Calculated properties

| Compound | Symmetry | Case | Method | Remark | Result | measured |
|---|---|---|---|---|---|---|
| AuZn3 | Pm-3m | on the lattice of AuCu3 | PW91 | - | N(E) within ~0.2 eV of E$_{F}$ 0.209 states/eV per atom; G$_{Hill}$ 45.71 GPa; VRH Young's modulus 127.2 GPa; elastic constant C$_{11}$ 236.5 GPa; elastic constant C$_{12}$ 173.8 GPa; elastic constant C$_{44}$ 58.87 GPa | - |
| tetragonal B$_{2}$AsSb | P$\bar{4}$m2 | (001) plane strained biaxially by -1% | HSE06 | - | calculated direct gap E$_{g}$,dir 1.635 eV | - |
| monoclinic SiGe$_{5}$P$_{8}$ | Pm | - | LDA | - | E$_{f}$ 0.21 eV per atom | - |
| γ-Si$_{3}$N$_{4}$ | Fd$\bar{3}$m | (001) plane strained biaxially by +0.5% | PBE | - | lowest zone-centre optic mode frequency (negative when imaginary) 298.2 cm-1; orientationally averaged electronic relative permittivity ε$_{r}$,∞ 5.316; long-wavelength index of refraction (isotropic average) 2.306; birefringence (n$_{e}$ − n$_{o}$) -0.008 | unstrained Si3N4 (amorphous): electronic permittivity = 3.8; unstrained Si3N4 (amorphous, noncrystalline): refractive index = 2.022 (at 619.9 nm) |
| YCrO3 | R-3c | -1.5% biaxial strain in the (0001) plane | LDA | - | calculated E$_{gap}$ 1.17 eV | - |
| tetragonal In$_{2}$PN | P4/mmm | - | optB88-vdW | - | N(E) within ~0.2 eV of E$_{F}$ 0.452 states/eV per atom; mean Fermi velocity ⟨v$_{F}$⟩ 4.748 10⁵ m/s | - |
| rhombohedral TaAsI | R3m | pressurized to 1 GPa | PBE+D3(BJ) | - | calculated E$_{gap}$ 0.00 eV | - |
| In4NPAs2 | P-42m | - | GFN1-xTB (tight binding) | - | elastic constant C$_{11}$ 78.17 GPa; elastic constant C$_{12}$ 52.52 GPa; elastic constant C$_{13}$ 50.46 GPa; elastic constant C$_{33}$ 77.83 GPa; elastic constant C$_{44}$ -7.84 GPa | - |
| monoclinic tungsten molybdenum sulfide (W$_{3}$MoS$_{8}$) | Pm | - | PBE+D3(BJ) | - | N(E) within ~0.4 eV of E$_{F}$ 0.304 states/eV per atom | - |
| hexagonal nickel telluride (NiTe) | P6$_{3}$/mmc | constrained to the CrTe lattice | vdW-DF-C09 | - | N(E) within ~0.2 eV of E$_{F}$ 0.872 states/eV per atom; maximum local spin moment 0.000 μ_B | - |
| trigonal cadmium mercury sulfide (CdHgS$_{2}$) | P3m1 | (10$\bar{1}$0) plane strained biaxially by -2.4% | PET-OMAD-S (machine-learned potential) | - | cell volume per atom 24.5 Å3/atom | - |
| tetragonal tin silicide (SnSi$_{7}$) | P$\bar{4}$m2 | - | HSE06@PBE | - | calculated direct gap E$_{g}$,dir 0.869 eV | - |
| InGa2PAs2 | P3m1 | -1.2% uniaxial strain along [1-100] | PBE | - | E$_{strained}$ − E$_{unstrained}$ 0.909 meV/atom; tension-positive uniaxial stress -1.039 GPa | - |
| Cs3Ta2NbO9 | P-3m1 | - | LDA | doubtful: it includes the strain energy of another functional's geometry | E$_{f}$ -2.73 eV per atom | - |
| rhombohedral sodium niobium nitride (NaNbN$_{2}$) | R$\bar{3}$m | (0001) plane strained biaxially by +3% | r2SCAN | - | cell volume per atom 12.5 Å3/atom | - |
| RbCl | Pm-3m | +3.6% uniaxial strain along [110] | RPBE | - | cell volume per atom 35.4 Å3/atom | unstrained RbCl (Fm-3m): volume = 35.63 Å³/atom (diffraction) |
| trigonal cadmium gallium tin oxide (CdGa$_{2}$SnO$_{6}$) | P$\bar{3}$m1 | (0001) plane strained biaxially by +1% | PBE+D3(BJ) | - | cell volume per atom 12.4 Å3/atom | - |
| InAlB2Sb4 | Cm | -3% biaxial strain in the (001) plane, other dimensions held | PBEsol | - | N(E) within ~0.2 eV of E$_{F}$ 0.149 states/eV per atom; mean in-plane stress σ$_{∥}$ (positive = tensile) -5.418 GPa | - |
| B2NP | P-6m2 | - | SevenNet-l3i5+D3(BJ) (machine-learned potential) | doubtful: it relaxed to a cell whose proportions differ from the given one's by over 8% | E$_{f}$ 0.15 eV per atom | - |
| rhombohedral SnMg$_{2}$GeO$_{6}$ | R3 | - | PBEsol | - | B$_{0}$ 162 GPa | - |
| příbramite (CuSbSe2) | Pnma | +1.5% biaxial strain in the (001) plane | r2SCAN | - | hole conductivity effective mass (directional harmonic mean) 1.405 m_0; E$_{strained}$ − E$_{unstrained}$ 2.639 meV/atom; mean in-plane stress σ$_{∥}$ (positive = tensile) 1.188 GPa | - |
| Ge4SSe3 | P21 | -2.4% uniaxial strain along [010] | rev-vdW-DF2 | - | cell volume per atom 22.6 Å3/atom | - |
| cubic ZrNF | F$\bar{4}$3m | - | PET-MAD-S 1.6+D3(BJ) (machine-learned potential) | - | lowest zone-centre optic mode frequency (negative when imaginary) 243.4 cm-1 | - |
| orthorhombic niobium vanadium tungsten silicide (NbV$_{2}$WSi$_{8}$) | Pmmm | pressurized to 8 GPa | r2SCAN | - | N(E) within ~0.4 eV of E$_{F}$ 0.306 states/eV per atom | - |
| monoclinic ScYSi$_{2}$O$_{7}$ | C2 | - | GW (G0W0@PBEsol) | - | calculated direct gap E$_{g}$,dir 7.461 eV | - |
| Ti4C3N | Pm-3m | +3% uniaxial strain along [001], other dimensions held | PBEsol | - | lowest zone-centre optic mode frequency (negative when imaginary) 258.5 cm-1 | - |
| cubic Laves phase PbAu$_{2}$ | - | (001) plane strained biaxially by +0.8% | PET-OMAD-S (machine-learned potential) | - | cell volume per atom 21.0 Å3/atom | unstrained PbAu2 (Fd-3m): volume = 20.75 Å³/atom (diffraction) |
| monoclinic intermetallic MnCo$_{3}$ | P2/m | - | MEAM (force field) | without LO-TO splitting | highest Γ-point phonon frequency 263 cm-1 | - |
| tetragonal Cd$_{2}$BaPAs | P4mm | - | PET-OMat-S+D3(BJ) (machine-learned potential) | - | cell volume per atom 29.5 Å3/atom | - |
| cubic lanthanum niobium oxide (LaNbO$_{3}$) | Pm$\bar{3}$m | - | vdW-DF-cx | - | lowest zone-centre optic mode frequency (negative when imaginary) -33.00 cm-1 | - |
| MgZn3Te4 | Pmm2 | - | PBE+D3(BJ) | - | E$_{f}$ -0.35 eV per atom | - |
| orthorhombic intermetallic CoTiNiAl | Pmmm | - | r2SCAN | - | N(E) within ~0.2 eV of E$_{F}$ 0.743 states/eV per atom; mean Fermi velocity ⟨v$_{F}$⟩ 3.432 10⁵ m/s | - |